When trigonal GaGe₂SbTe₆ (space group No. 163) is calculated with r2SCAN's bands fitted to HSE06's (with spin-orbit coupling), the band-gap energy of the bands employed, from HSE06 with spin-orbit coupling (SOC) is 0.73 eV.
When tetragonal AlTaO₄ (space group No. 109) (temperature: 300) is calculated with HSE06, the lattice thermal conductivity along the c axis at room temperature (BTE, HSE06) is 10.31 W m-1 K-1. Experiment gives AlTaO4 (C2/m) a thermal conductivity of 3.9 W/(m K) (polycrystal, 94.5% dense, 298 K, laser flash with DSC heat capacity).